Computed values

formula, space group, system, functional, remark, result, experiment
zinc-blende CdS, -, uniaxially strained by +2% along [110], HSE06 hybrid DFT, -, calculated E_gap 2.03 eV, "unstrained CdS (sphalerite, F-43m): band gap 2.42 eV (298 K)"
MoPtAu, Cmmm, -, HSE06 hybrid DFT, -, V/N 15.8 Å3/atom, -
SrMg6Al2, #123, "+1.5% (001) biaxial strain, out-of-plane dimension fixed", r2SCAN meta-GGA, doubtful, DOS within ~0.2 eV of EF 0.353 states/eV per atom, -
C6H4F4Cl2N2, #2, -, DD-r2SCANH, -, calculated direct band gap 7.400 eV, -
Ba2Fe2OSe2Br2, #139, -, r2SCAN meta-GGA, -, magnetic moment 0.87 Bohr magnetons per atom, -
BaSb3, #14, under an applied pressure of 4 GPa, HSE06 hybrid DFT, doubtful: the cell's symmetry or starting geometry may have kept it from a lower structure, calculated E_gap 0.00 eV, -
MgCu2SiSe4, #121, -, OFR2, -, calculated direct band gap 0.964 eV, -
Nb5W4Cr, #123, -, r2SCAN meta-GGA, -, DOS within ~0.2 eV of EF 0.744 states/eV per atom; Voigt–Reuss–Hill shear modulus 61.42 GPa; modulus of elasticity (Hill average) 169.5 GPa; stiffness matrix element C11 379.6 GPa; stiffness matrix element C12 167.7 GPa; stiffness matrix element C13 161.3 GPa, -
SnO2, #180, -, G0W0+BSE, -, binding energy of the lowest Q = 0 exciton 0.987 eV; first bright exciton energy EX 3.695 eV; refractive index at 589 nm including excitonic effects 1.738, "SnO2 (P42/mnm): exciton binding 0.03 eV (from the exciton spectra); SnO2 (rutile, P42/mnm): refractive index 2.006"
CCl3F3Ge, #12, uniaxially strained by +1% along [100], HSE06+D3, -, length of lattice vector a 12.26 Å; lattice parameter b 9.403 Å; c-axis length 6.394 Å; D_calc 2.236 g/cm^3; average nearest-neighbor distance 1.713 Å; shortest bond length from F to its first coordination sphere 1.341 Å, -
LuIrAl, #189, under biaxial strain of -2.4% in the (0001) plane, GGA-PBEsol, without LO-TO splitting, maximum zone-center phonon frequency (no LO-TO splitting) 341 cm-1, -
HfTa2TiO8, P2/m, at 7.5 GPa, GGA-PBEsol, -, DOS within ~0.4 eV of EF 0.400 states/eV per atom; near-EF spin polarization 32.32 %; highest spin magnetic moment among all atomic sites 0.656 μB, -
high tridymite (SiO2), -, shear strain of +2.4% between the [1-100] and [0001] directions, SevenNet-0 (machine-learned potential), -, E(ε) − E(0) 1.423 meV/atom; tangential stress 1.100 GPa, -
WAu5, #189, under biaxial strain of +1.2% in the (0001) plane, r2SCAN meta-GGA, -, "DOS within ~0.2 eV of EF 0.543 states/eV per atom; E(ε) − E(0) 3.940 meV/atom; average in-plane normal stress (+ tensile, − compressive) 3.110 GPa", -
RbNaBa2P2, P-4m2, -, r2SCAN meta-GGA, -, conduction-band effective mass 0.29 m_0, -
LuOBr, #59, -, r2SCAN+D3(BJ), -, B0 34 GPa, -
In6AsSb5, #47, -, r2SCAN meta-GGA, -, length of lattice vector a 3.922 Å; lattice parameter b 7.964 Å; c-axis length 10.19 Å; D_calc 7.159 g/cm^3; average nearest-neighbor distance 3.108 Å, -
SrCdCr2O8, #119, -, PET-OMAD-S (machine-learned potential), -, V/N 14.0 Å3/atom, -
C12H8N2O4, #2, under an applied pressure of 2 GPa, HSE06+D3, -, V/N 8.6 Å3/atom, "C12H8N2O4 (P-1) at ambient pressure: volume 9.78 Å³/atom (298 K, diffraction)"
RbScGaF7, #38, uniaxially strained by -1.2% along [001], GGA-PBEsol, -, V/N 13.3 Å3/atom, -
Nb5B6, #65, under biaxial strain of -2.4% in the (100) plane, PET-OMAD-S (machine-learned potential), -, V/N 10.3 Å3/atom, -
MgAuP, #194, under an applied pressure of 4 GPa, r2SCAN meta-GGA, -, DOS within ~0.2 eV of EF 0.144 states/eV per atom, -
CrRh2Ni9, #123, -, HISS, -, calculated E_gap 0.00 eV, -
zinc-blende AlN, -, under an applied pressure of 9 GPa, r2SCAN meta-GGA, -, V/N 10.0 Å3/atom, AlN (P63mc) at ambient pressure: volume 10.43 Å³/atom (diffraction)
Sn4P5, #12, -, WC, -, DOS within ~0.2 eV of EF 0.437 states/eV per atom, -
Sc4PdCu2Ga, R-3m, -0.5% biaxial strain in the (11-20) plane, r2SCAN meta-GGA, -, V/N 17.6 Å3/atom, -
LuNiIn2, Cmcm, -, r2SCAN meta-GGA, -, length of lattice vector a 4.240 Å; lattice parameter b 10.25 Å; c-axis length 7.332 Å; D_calc 9.655 g/cm^3; average nearest-neighbor distance 2.702 Å, -
Cu2HgSnS4, #121, -, r2SCAN meta-GGA, -, length of lattice vector a 5.589 Å; c-axis length 10.93 Å; D_calc 5.590 g/cm^3; average nearest-neighbor distance 2.358 Å; shortest bond length from Sn to its first coordination sphere 2.442 Å; maximum first-shell Sn–neighbour separation r_max 2.442 Å, "a = 5.57 Å, density 5.66 g/cm³ (tetragonal, from X-ray cell)"
RbCuC2, #131, -, r2SCAN+rVV10, doubtful, hole effective mass mh* harmonically averaged over directions 1.055 m_0, -
Zr3O, #182, under an applied pressure of 20 GPa, PET-MAD-S 1.6 (machine-learned potential), -, V/N 15.8 Å3/atom, Zr3O (R-3c) at ambient pressure: volume 17.83 Å³/atom (diffraction)
CoCu, #221, -, r2SCAN+SOC, -, magnetic moment 0.87 Bohr magnetons per atom, -
NiAgPd2Au2, #156, -, GGA-PBEsol, doubtful, near-EF spin polarization -47.84 %, -